First-principles data

When Ca2AgSn (Amm2) (+2.4% biaxial strain in the (100) plane) is calculated with PBEsol, the cell volume per atom is 28.1 Å^3/atom. When cubic Sb (Pm-3m, #221) is calculated with LDA, the cell volume per atom is 27.9 Å^3/atom. As measured, Sb (Pm-3m) has a volume of 31.55 Å³/atom (diffraction). We ran vdW-DF-cx on rhombohedral SnHfO$_4$ (R-3m, #166) (at a pressure of 7.5 GPa) and found that its cell volume per atom is 10.8 Å^3/atom. We ran rev-vdW-DF2 on hexagonal MoSSe (P-6m2, #187) (ε_[11-20] = +1%, uniaxial) and found that its cell volume per atom is 19.2 Å^3/atom. We ran PBE on tetragonal GaInCu$_2$Se$_4$ (I-4, #82) and found that its cell volume per atom is 24.7 Å^3/atom. We ran PBEsol on tetragonal NiFeMn (I4mm, #107) (biaxial ε$_∥$ = +0.75%, (001) plane) and found that its cell volume per atom is 10.3 Å^3/atom. When HgZnSe2 (P3m1) (+1% biaxial strain in the (0001) plane) is calculated with Stillinger-Weber (force field), the cell volume per atom is 25.6 Å^3/atom. We ran SevenNet-l3i5 (machine-learned potential) on MnRuAs (P-62m) (-3% biaxial strain in the (0001) plane) and found that its cell volume per atom is 14.5 Å^3/atom. Experimentally, unstrained MnRuAs (P-62m) has a volume of 14.76 Å³/atom (diffraction). When monoclinic SnSi$_2$O$_6$ (C2, #5) (at a pressure of 3 GPa) is calculated with rigid-ion Morse (force field), the cell volume per atom is 13.3 Å^3/atom. We ran PET-MAD-S 1.6 (machine-learned potential) on orthorhombic AlCsSeTe (Fmmm, #69) (ε_[010] = +3%, uniaxial) and found that its cell volume per atom is 35.1 Å^3/atom. We ran PBE+D3(BJ) on t-Se (biaxial ε$_∥$ = +1.2%, (11-20) plane) and found that its cell volume per atom is 24.7 Å^3/atom. Experiment gives unstrained Se (P3221) a volume of 27.10 Å³/atom (diffraction). When ZrTaNb4N6 (P3m1) is calculated with PET-OMat-S (machine-learned potential), the cell volume per atom is 11.2 Å^3/atom. When hexagonal MoSnS$_4$ (P-6m2, #187) is calculated with PBE+D3(BJ), the cell volume per atom is 19.4 Å^3/atom. We ran PBEsol on orthorhombic AlYS$_3$ (Imma, #74) and found that its cell volume per atom is 19.4 Å^3/atom. When rhombohedral GaIn$_3$Cd$_2$O$_8$ (R-3m, #166) (biaxial ε$_∥$ = -0.8%, (0001) plane) is calculated with MACE-MPA-0 (machine-learned potential), the cell volume per atom is 13.7 Å^3/atom. We ran r²SCAN+rVV10 on hexagonal GaP (P6$_3$/mmc, #194) (at a pressure of 1.5 GPa) and found that its cell volume per atom is 22.8 Å^3/atom. In experiments on GaP (F-43m) at ambient pressure, the volume is 20.24 Å³/atom (diffraction).